| Formula | Space group | System | lab value | Theory | Result |
|---|---|---|---|---|---|
| B1 plutonium antimonide | - | - | a = 6.24 Å (300 K) | PBEsol | unit-cell edge length a 6.156 Å |
| ScNi6Si6 | P-31m | Mn substituting for Ni, 1 in 18 | - | r2SCAN | unit-cell edge length a 4.912 Å; cell length c 7.550 Å; average of the 10 shortest interatomic distances from the doping site 2.429 Å; volumetric strain based on volume per atom 0.145 % |
| Ta2AlC MAX phase | P63/mmc | Ti(Ta) defect, 1 out of 16 | - | r2SCAN | unit-cell edge length a 3.072 Å; cell length c 13.92 Å; average of the 3 shortest interatomic distances from the doping site 2.136 Å; volumetric strain based on volume per atom -0.263 % |
| ordered Cs0.5K0.5NaTe | P4mm | - | - | r2SCAN | unit-cell edge length a 5.209 Å; cell length c 8.448 Å |
| Ba8CuGa2 | C2/m | K(Ba) defect (next to 1 Cu and 3 Ga), dopant: K, 12.5% | - | r2SCAN | unit-cell edge length a 21.15 Å; lattice parameter b 5.655 Å; cell length c 8.161 Å; average of the 4 shortest interatomic distances from the doping site 3.687 Å |
| chalcopyrite zinc silicon diphosphide | I-42d | Ru(Si) defect, dopant: Ru, 10% | - | HSE06 | unit-cell edge length a 5.398 Å; cell length c 10.49 Å; average of the 4 shortest interatomic distances from the doping site 2.250 Å; volumetric strain based on volume per atom 0.073 % |
| ordered LaNiGe0.5Si0.5 | P-6m2 | Pt(Ni) defect (next to 3 Ge), 1 out of 8 | - | r2SCAN | unit-cell edge length a 4.110 Å; cell length c 8.693 Å; average of the 3 shortest interatomic distances from the doping site 2.506 Å; volumetric strain based on volume per atom 1.228 % |
| Hf2ZrNbN3 | R3m | - | - | r2SCAN | unit-cell edge length a 3.192 Å; cell length c 31.28 Å; calculated density 10.53 g/cm³; average nearest-neighbor distance ⟨d_NN⟩ 2.228 Å; minimum distance between any two atoms 2.191 Å |
| VCo4Ga3 | I4/mmm | - | - | PBEsol | unit-cell edge length a 4.019 Å; cell length c 11.37 Å; calculated density 8.966 g/cm³; average nearest-neighbor distance ⟨d_NN⟩ 2.451 Å; minimum distance between any two atoms 2.448 Å |
| NaScAs2O7 | C2 | - | a = 6.959, b = 8.712, c = 4.817 Å (single crystal, 293 K, single-crystal X-ray diffraction, on the paper's own axes) | HSE06 | unit-cell edge length a 6.963 Å; lattice parameter b 8.767 Å; cell length c 4.834 Å |
| TiCu8 | I4/mmm | - | - | r2SCAN | unit-cell edge length a 7.758 Å; cell length c 3.601 Å; calculated density 8.524 g/cm³; average nearest-neighbor distance ⟨d_NN⟩ 2.540 Å; minimum distance between any two atoms 2.521 Å |
| Hf2Mo2C3Si | P3m1 | Fe(Mo) defect (site 3 of 4), dopant: Fe, 8.33% | - | r2SCAN | unit-cell edge length a 3.186 Å; cell length c 22.81 Å; average of the 3 shortest interatomic distances from the doping site 1.899 Å; volumetric strain based on volume per atom -0.894 % |